How well do first-principles methods describe BaVS3 (C2221)?

Volume
- experiment: 21.73 Å³/atom (diffraction)
- calculated, MACE-MPA-0 (machine-learned potential): 22.06 Å³/atom
- calculated, DFT-PBEsol: 20.8 Å³/atom
- calculated, DFT (r2SCAN): 22.36 Å³/atom